{"formula": "ordered In0.5Al0.5P", "sg": "R3m", "case": "(11-20) in-plane biaxial strain of +1%", "xc": "DFT-HSE06", "calculated band gap [eV]": 1.88, "experiment": "In0.5Al0.5P (zincblende random alloy, F-43m): smallest direct gap = 2.6 eV (film, low-temperature optical absorption)"}
{"formula": "ordered Na0.4K0.6Br", "sg": "C2/m", "case": "constrained to the Na2Tl3Br5 lattice", "xc": "DFT-PBEsol", "static permittivity": 6.6}
{"formula": "Ta3VW2C3", "sg": "P3m1", "xc": "TM", "energy of formation [eV/atom]": -0.44}
{"formula": "La10CuAu", "sg": "I4/mmm", "xc": "DFT-r2SCAN", "energy of formation [eV/atom]": -0.15}
{"formula": "SrRuFeB2", "sg": "I-4m2", "xc": "DFT-r2SCAN", "volume [Å³/atom]": 15.7}
{"formula": "AlNbO4", "sg": "F-43m", "xc": "SevenNet-0 (machine-learned potential)", "shear modulus (Hill average) [GPa]": 17.78, "Young's modulus (Hill average) [GPa]": 49.98, "elastic constant C11 [GPa]": 103.1, "elastic constant C12 [GPa]": 80.63, "elastic constant C44 [GPa]": 24.17, "Poisson's ratio (Hill average)": 0.406}
{"formula": "CaRuRhAs2", "sg": "I-4m2", "xc": "DFT-PBEsol", "volume [Å³/atom]": 17.6}
{"formula": "PbZn2HgSe2Te2", "sg": "Cm", "xc": "DFT-r2SCAN", "remark": "without LO-TO splitting", "top optical phonon [cm-1]": 208}
{"formula": "YRh2NiB", "sg": "P4/mmm", "xc": "DFT-PBEsol", "lowest optical phonon at the zone centre (negative if imaginary) [cm⁻¹]": 98.07}
{"formula": "Y2CuTe", "sg": "R3m", "case": "constrained to the Y2PdTe lattice", "xc": "DFT-PBEsol", "resistivity from phonons at 300 K (in the basal plane) [μΩ cm]": 95.23, "resistivity from phonons at 300 K (along c) [μΩ cm]": 89.89, "electron-phonon coupling constant λ": 0.711, "electrons' mean free path at 300 K [nm]": 2.325}
{"formula": "InGa2AlP3Sb", "sg": "Cm", "xc": "DFT-PBEsol", "shear modulus (Hill average) [GPa]": 37.95, "Young's modulus (Hill average) [GPa]": 96.39, "highest zone-centre vibration of the computed cell [cm⁻¹]": 389.8, "energy of mixing from In3AlP3Sb and Ga3AlP3Sb in the R3m structure [meV/atom]": 12.19, "Poisson's ratio (Hill average)": 0.270, "Vickers hardness (empirical estimate) [GPa]": 5.731}
{"formula": "KAgZnSeS", "sg": "P-1", "xc": "DFT-PBEsol", "remark": "doubtful: it relaxed to a cell whose proportions differ from the given one's by over 8%", "bulk modulus [GPa]": 24}